First-principles data

compound, symmetry, case, method, remark, result, expt.
AlTa, C2/m, -, GGA-PBE, -, "near-Fermi-level density of states (DOS, window half-width ≈ 0.2 eV) 0.562 states/eV per atom", -
InSc2YN4, R-3m, -1% isotropic strain within the (10-10) plane, GGA-PBEsol, -, cell volume per atom 12 Å³/atom, -
GaIn3P2As2, Amm2, -, GGA-PBEsol, -, cell volume per atom 25 Å³/atom, -
Ge3SSeTe, P3m1, -, SevenNet-l3i5 (machine-learned potential), doubtful: it relaxed to a cell whose proportions differ from the given one's by over 8%; without LO-TO splitting, top zone-centre optical mode 240 1/cm, -
WMoSi2C4, P3m1, "+1% biaxial strain in the (0001) plane, other dimensions held", GGA-PBEsol, -, mean nearest-neighbour (NN) spacing 1.929 Å; shortest center-to-vertex distance in the W coordination polyhedron 2.013 Å; longest W–neighbour distance in the first coordination sphere 2.106 Å, -
Ga4TeSeS2, -, 2D sheet, BLYP, doubtful, EA 4.6 eV, -
ordered W0.25Mo0.75S2, Cm, +1% strain applied along the [001] axis, PBE+D3(BJ), -, theoretical Eg (direct) 1.435 eV, -
Fe3TlTe3, P63/m, -, GGA-PBEsol, -, "near-Fermi-level density of states (DOS, window half-width ≈ 0.4 eV) 0.672 states/eV per atom; spin polarization ratio near the Fermi energy 32.87 %; maximum spin magnetic moment on a single atom 2.065 μB", -
In3Se2S, -, "2D sheet, under an in-plane biaxial strain of +1.5%", GGA-PBEsol, -, E_strain 2.946 meV atom⁻¹; average in-plane stress (tensile positive) 1.029 N/m, -
In3As2Sb, I-4m2, -, GGA-PBEsol, -, volumetric mass density 5.670 g/cm^3; mean nearest-neighbour (NN) spacing 2.673 Å; lattice parameter a 4.405 Å; cell length c 18.59 Å; mean distance between the indium site and the 4 closest atoms 2.694 Å, -
SrSnO3, I4/mcm, on the lattice of SrTiO3, GGA-PBE, without LO-TO splitting, top zone-centre optical mode 873 1/cm, -
Sn3Pb2BaO9, P4/mmm, "[110] axis strained by +4.5%, remaining dimensions unchanged", GGA-PBEsol, -, me* 0.19 m_0, -
AlNb3, R-3m, -, GGA-PBEsol, -, volumetric mass density 7.471 g/cm^3; mean nearest-neighbour (NN) spacing 2.730 Å; lattice parameter a 9.285 Å; cell length c 2.730 Å; mean distance between the niobium site and the 8 closest atoms 2.805 Å, AlNb3 (Pm-3n): density 7.2 g/cm³
CoPdSi2, P21, -, LDA, -, "near-Fermi-level density of states (DOS, window half-width ≈ 0.2 eV) 0.429 states/eV per atom", -
ZnCd2MgTe4, Cm, -, MACE-MPA-0+D3(BJ) (machine-learned potential), -, cell volume per atom 33 Å³/atom, -
wurtzite CdS, -, -, PBE+D3, -, cell volume per atom 25 Å³/atom, volume 25.12 Å³/atom (diffraction)
orthorhombic SiSe2, -, +1.5% isotropic strain within the (001) plane, GW (G0W0 from PBE), -, theoretical E_gap 3.3 eV, unstrained SiSe2 (phase not stated): band gap 2.4 eV
Li6SiMoO8, Pm, -, r²SCAN, -, theoretical Eg (direct) 3.004 eV, -
GaAlN2, P3m1, +2% uniaxial strain along [0001], SevenNet-l3i5+D3(BJ) (machine-learned potential), -, E_strain 4.422 meV atom⁻¹; uniaxial stress (tension positive) 6.515 GPa, -
M'-TaYO4, P2/c, -, MS2, -, theoretical E_gap 4.2 eV, "band gap 5.1 eV (powder, absorption edge and luminescence excitation)"
Pb2Mo, P6422, -2.25% strain applied along the [1-100] axis, GGA-PBEsol, -, E_strain 4.362 meV atom⁻¹; uniaxial stress (tension positive) -2.970 GPa, -
Al2CuNi, P4/mmm, -, LDA, without LO-TO splitting, top zone-centre optical mode 368 1/cm, -
PbSi5C5Sn, P3m1, -, r²SCAN, -, "near-Fermi-level density of states (DOS, window half-width ≈ 0.4 eV) 0.118 states/eV per atom", -
Mn3PdNi4, Cmmm, -, GGA-PBE, -, net magnetic moment μ 1.6 Bohr magnetons per atom, -